First-principles data

r2SCAN+U and HSE06 run on NiMg₂O₃ (No. 12) finished: static dielectric constant κ = 10
r2SCAN+U and HSE06 run on VCa₅O₆ (No. 12) finished: static dielectric constant κ = 12
r2SCAN meta-GGA run on NaKS₂O₇ (No. 2) finished: static dielectric constant κ = 6
r2SCAN meta-GGA run on ThTl₃F₇ (No. 63) finished: static dielectric constant κ = 24
r2SCAN+U and HSE06 run on HfMn₃Ba₄O₁₂ (No. 166) finished: static dielectric constant κ = 22
r2SCAN+rVV10 and HSE06 run on BaN (C2/m) finished: static dielectric constant κ = 22
r2SCAN meta-GGA run on Bi10O12(SeO4)3 (C2) finished: static dielectric constant κ = 30
r2SCAN meta-GGA run on BaI₂·2H₂O (No. 15) finished: static dielectric constant κ = 9
r2SCAN and r2SCAN+rVV10 run on CdK₄Br₆ (No. 167) finished: static dielectric constant κ = 6
r2SCAN meta-GGA run on Ga₄BaO₇ (No. 15) finished: static dielectric constant κ = 9
r2SCAN and r2SCAN+rVV10 run on β-GaSe (P63/mmc) finished: static dielectric constant κ = 9; vs measured: static permittivity 10.6 (hexagonal, in the basal plane)
r2SCAN and r2SCAN+rVV10 run on Rb2WSe4 (Pnma) finished: static dielectric constant κ = 7
r2SCAN meta-GGA run on wurtzite BeO finished: static dielectric constant κ = 7; vs measured: static permittivity 6.5 (ceramic, at 1 MHz)
r2SCAN and r2SCAN+rVV10 run on C₆H₁₂Cl₂GeSe₂ (No. 36) finished: static dielectric constant κ = 6
r2SCAN meta-GGA run on Ga₂Ca₂GeO₇ (No. 4) finished: static dielectric constant κ = 14
r2SCAN+U and HSE06 run on V₃FeO₈ (No. 8) finished: static dielectric constant κ = 22
r2SCAN meta-GGA run on NbAl₃Ca₃Si₂O₁₄ (No. 150) finished: static dielectric constant κ = 15; vs measured: static permittivity 17.7 (single crystal, along c, resonance method)
r2SCAN and r2SCAN+rVV10 run on SiTe2 (I-42d) finished: static dielectric constant κ = 10
r2SCAN and HSE06 run on T′-CuPr₂O₄ finished: static dielectric constant κ = 16
r2SCAN meta-GGA run on alpha-Sr2V2O7 (P-1) finished: static dielectric constant κ = 10
r2SCAN meta-GGA run on YBaSi₄N₇ (No. 186) finished: static dielectric constant κ = 12
r2SCAN meta-GGA run on Sc₂Ca₃Ge₃O₁₂ garnet finished: static dielectric constant κ = 11
r2SCAN and r2SCAN+rVV10 run on InYSe₂ (No. 160) finished: static dielectric constant κ = 35
r2SCAN meta-GGA run on NbInMg₂N₄ (No. 31) finished: static dielectric constant κ = 11